Task: estimate the DFT-HSE06 result for Hg₂SnSe₄ (Pmn2₁).
Answer: calculated band-gap energy 1.1 eV

Measurements on UGeS (P4/nmm) find an ordered moment of 1.26 μB (for U, 4 K, neutron powder diffraction).
Q: What does DFT-r2SCAN give for UGeS (P4/nmm)?
A: The largest local moment is 2.21 μB, the μ_0M_s is 0.00 T, the spin polarization ratio at the Fermi energy (absolute value) is 0.0 % and the min(E_non-FM) − EFM is -12 meV per magnetic atom.

Q: What does DFT-r2SCAN give for Y₂NiPt (Pmc2₁)?
A: The ΔHf is -0.9 eV/atom.

Q: What does DFT-r2SCAN give for Mg3GaN3 (P2/m)?
A: The ΔHf is -0.8 eV/atom.

Task: estimate the r²SCAN+U result for FeVO₃ (R3̄).
Answer: min(E_non-FM) − EFM -182 meV per magnetic atom

Q: What does r²SCAN+rVV10 give for BaSrAl8Te14 (C2)?
A: The crystallographic density Dx is 4.29 g/cc, the E_compound − E_competing phases is 91 meV per atom and the cohesive energy (E_coh) is 3.61 eV/atom.

Task: estimate the DFT-r2SCAN result for Cs₃AlBrCl₅ (F4̄3m).
Answer: crystallographic density Dx 3.17 g/cc, E_compound − E_competing phases 28 meV per atom and cohesive energy (E_coh) 3.43 eV/atom

Task: estimate the DFT-r2SCAN result for LiZn₂InSe₄ (Pc).
Answer: V/N 24 Å3/atom